Simulation summary

HSE predicts that the HgMnK2Cl6 (110) surface (No. 2) (t_film = 3.6 Å) (remark: not the ground state) has a surface energy per unit area of 0.11 J/m².

LDA predicts that CoAg2Ba2O2Se2 (No. 139) has a N(E) within ~0.2 eV of EF of 0.506 states/eV per atom, an electron spin polarization in an energy window around EF of -82.40 % and a maximum site-projected spin moment of 1.949 Bohr magnetons. When it is measured, the ordered moment is 3.97 μB (for Co, 5 K, powder neutron diffraction).

HSE predicts that a neutral Mo vacancy (Vac_Mo) (site 2 of 3) in Mo5V4 (No. 12) (simulation box of 36 atoms) has a N(E) within ~0.4 eV of EF of 0.608 states/eV per atom.

GGA-PBEsol gives a Mn substitutional on Ru (Mn_Ru) (site 6 of 6) in Co3IrRu3 (No. 156) (dopant: Mn, 5.56%) (remark: doubtful) a total spin magnetic moment of the cell of 25.65 Bohr magnetons.

LDA predicts that CoZrC (No. 189) has a magnetization M of 0.16 μ_B/atom.

GGA-PBEsol predicts that the SmSeO3Cl (010) surface (No. 62) (t_film = 3.6 Å) has a surface energy per unit area of 0.38 J/m².

HSE predicts that the GaZnFe4 (100) surface (No. 12) (t_film = 7.0 Å) (remark: doubtful: the cells may differ in a second way, such as a distortion that only some of them made, so their differences needn't come from the stated change) has a magnetization M of 1.86 μ_B/atom.

r²SCAN predicts that a Cd substitutional on Zn (Cd_Zn) in ZnMgSi2O6 (No. 15) (site fraction 1/4) has an a-axis lattice constant of 9.718 Å, a b lattice parameter of 9.050 Å, a unit-cell edge length c of 5.284 Å, an average nearest-neighbor distance at the 4-coordinate dopant site of 2.252 Å and a relative change in volume per atom of 0.488 %.

r²SCAN predicts that neutral Sn on the Pd site (Sn_Pd) (site 3 of 5) in Sn3Pd12Cr (No. 123) (simulation box of 32 atoms) has a N(E) within ~0.4 eV of EF of 0.562 states/eV per atom, an electron spin polarization in an energy window around EF of 34.71 %, a total spin magnetic moment of the cell of 7.601 Bohr magnetons and a maximum site-projected spin moment of 3.613 Bohr magnetons.

r²SCAN predicts that Ni3CoCa4O4 (No. 69) has a magnetization M of 0.09 μ_B/atom.

vdW-DF2 predicts that Co substituting for Rh in Rh2Pt9Au (P4/mmm) (1 in 4) (remark: doubtful) has a ΔE_sub of -0.22 eV.

r²SCAN gives a neutral Zn interstitial (Zn_i) in ZnHg4CdS6 (No. 8) (vs. pure elements, 36 atoms/cell) a defect formation energy of 1.70 eV.

HSE predicts that the ZnCoIr2 (11-20) surface (No. 160) (t_film = 4.0 Å) has a calculated Eg of 0.00 eV.

LDA predicts that Si6C5Ge (No. 6) has a N(E) within ~0.4 eV of EF of 0.086 states/eV per atom.

GAM gives Ni2WTiSi2 (No. 11) a N(E) within ~0.4 eV of EF of 0.614 states/eV per atom.

HSE predicts that the In2ZnRh2 (100) surface (No. 127) (t_film = 9.8 Å) (remark: doubtful: it includes the strain energy of another functional's geometry) has a surface energy per unit area of 1.77 J/m².

r²SCAN predicts that Ba4SrAu2O8 (I4/mmm) has a calculated largest energy gap near the Fermi level of 1.587 eV and a calculated E_LUMO − E_HOMO of 1.587 eV.

GGA-PBEsol predicts that Ag2CsCl3 (No. 63) (remark: doubtful) has a harmonic mean of the directional hole effective masses of 1.812 m_e.

HSE predicts that a neutral Fe vacancy (V_Fe) in Fe2CdO4 (No. 141) (vs. pure elements, 28 atoms/cell) (remark: doubtful: it includes the strain energy of another functional's geometry) has a defect formation energy of 8.36 eV.

r2SCAN+D3(BJ) gives neutral vanadium on the Ta site (site 2 of 2) in VTa4N5 (No. 187) (simulation box of 40 atoms) a N(E) within ~0.4 eV of EF of 0.083 states/eV per atom.

GGA-PBEsol gives a (0001) film of HfPd3 (about 12 Å thick, with Ni for the outermost Pd) a WF of 4.78 eV.

WC gives a Pd substitutional on Ta (Pd_Ta) in TaTe4 (No. 15) (site fraction 1/6) (remark: doubtful: it includes the strain energy of another functional's geometry) a ΔE_sub of 1.94 eV.

PBEsol+D3(BJ)+SOC gives a free-standing 2D crystal of Ga2SeS (No. 160) (3-layer-thick film) (remark: doubtful) an electron affinity (EA) of 3.74 eV.

GGA-PBEsol predicts that neutral Bi on the Ti site (Bi_Ti) (site 2 of 2) in Ti4GeC2Bi (No. 187) (vs. pure elements, 32 atoms/cell) has a defect formation energy of 5.76 eV.